Within r²SCAN+rVV10, V2F5 [C2/c, no. 15] is found to have an E_f of -3.20 eV per atom. Within DD-r²SCANH with spin-orbit coupling, SrAlSiH [P3m1] is found to have a theoretical band-gap energy of 1.23 eV. In experiments on it, the band gap is 0.63 eV (powder, optical absorption). Within r²SCAN+rVV10, Cd3GaSb3 [Pna21, no. 33] is found to have a volume of 29.7 Å³ per atom. Within DFT-PBE, KCr2O4 [C2/m] is found to have a site magnetic moment (max.) of 1.96 Bohr magnetons, a volume magnetization μ0M of 0.00 T, an absolute spin polarisation at the Fermi level of 0.0 % and a magnetic energy difference ΔE = E_other − EFM (lowest-energy other order) of -13 meV per magnetic atom.